First-principles data

[DFT (PBEsol)] (010) InGa2Sb3 surface in Cm, #8, 13.5 Å thick (remark: doubtful: it includes the strain energy of another functional's geometry): surface energy = 0.55 J/m2
[SevenNet-0 (machine-learned potential)] (100) CaBeTiPb2 surface in P4/nmm, #129, 6.7 Å thick: surface energy = 0.55 J/m2
[DFT (PBE)] Ga2AlAs3 in P3m1, #156: energy of formation = -0.39 eV/atom
[PET-OMat-S+D3(BJ) (machine-learned potential)] AlGa3Sb2Bi2 in C2, #5: shear modulus (Hill average) = 25.21 GPa, Young's modulus (Hill average) = 63.90 GPa, highest zone-centre vibration of the computed cell = 308.2 cm⁻¹, energy of mixing from Ga2SbBi and Al2SbBi in the I-42d structure = 2.737 meV/atom
[PBEsol+D3(BJ)] (11-20) PbSiC2 surface in R3m, #160, 3.4 Å thick: ionization energy = 4.93 eV
[PET-MAD-S 1.6 (machine-learned potential)] hexagonal yttrium disilicide, substitutional In impurity at the Si site, 1 in every 16 substituted: substitution energy = 0.67 eV
[HSE06@PBE] ordered Si0.25Ge0.75 in R3m, #160: theoretical band gap = 0.75 eV
[DFT (PBEsol)] ordered Sc0.6Al0.4N in Immm, #71 (remark: doubtful): mean electron mass = 0.34 m_e
[DFT (PBE)] Ta2NbC3 in P-3m1, #164: density of states within about 0.2 eV of the Fermi level = 0.292 states/eV per atom
[DFT (PBEsol)] (110) L10 CoNi surface, 10.3 Å thick: mean distance to the nearest neighbour = 2.388 Å, distance between the film's outermost nuclei = 8.508 Å, shortest distance between two atoms = 2.365 Å
[optB88-vdW] strontium monosulfide, thin film exposing the (110) face, t ≈ 8 Å, outermost Sr atoms replaced with Ba: ionization energy = 3.78 eV
[r2SCAN meta-GGA] A15 Nb3Pb in Pm-3n: volume = 19.2 Å³/atom; vs experiment: volume 18.30 Å³/atom (diffraction)
[PET-MAD-S 1.6 (machine-learned potential)] (100) Ga3P2As surface in I-4m2, #119, 7.7 Å thick: surface energy = 0.79 J/m2
[DFT (PBEsol)] ordered Ta0.5Nb0.5N in P-6, #174, substitutional P impurity at the N site (next to 2 Nb and 3 Ta), 1 in every 18 substituted: lattice constant a = 5.244 Å, lattice constant c = 5.826 Å, mean distance from the doped site to its 5 nearest neighbours = 2.323 Å, change in volume per atom = 2.961 %
[DFT (PBE)] (11-20) GeSiCSn surface in R3m, #160, 3.7 Å thick (remark: doubtful: it includes the strain energy of another functional's geometry): surface energy = 0.85 J/m2
[rev-vdW-DF2] TaWS3Se in P3m1, Sb substituting for Se, 1 in 4 (remark: doubtful): density of states within about 0.4 eV of the Fermi level = 0.499 states/eV per atom
[SevenNet-l3i5 (machine-learned potential)] AlB2-type ZrB2 in P6/mmm, (11-20) surface, 4.7 Å film: surface energy = 2.58 J/m2
[DFT (PBEsol)] ordered Mg0.75Zn0.25O in Pm, #6, neutral vacant O site (site 2 of 4), 32-atom supercell: theoretical widest gap near the Fermi level = 2.243 eV, theoretical gap between filled and empty levels = 2.243 eV
[DFT (PBEsol)] LiGaS2 in P3m1, neutral Li-on-Ga antisite, 36-atom cell, from the pure elements: defect formation energy = 0.77 eV
[DFT-LDA] In3AlN3P in Pm, #6, neutral vacant N site (site 1 of 3), relative to the pure elements, supercell of 32 atoms (remark: doubtful: it includes the strain energy of another functional's geometry): defect formation energy = 2.51 eV
[DFT-LDA] (010) ordered GaP0.25As0.75 surface in Cm, #8, 6.0 Å thick: electron affinity = 4.91 eV
[SCAN] In6N2As3Sb in P3m1, #156, neutral vacant As site (site 3 of 3), relative to the pure elements, supercell of 36 atoms (remark: doubtful: it includes the strain energy of another functional's geometry): defect formation energy = 1.41 eV
[DFT (PBE)] (11-20) SnGe2SeTe2 surface in P3m1, #156, 8.3 Å thick: ionization energy = 4.63 eV
[DFT (PBE)] ordered Al0.5In1.5O3 in Cm, #8: volume = 12.7 Å³/atom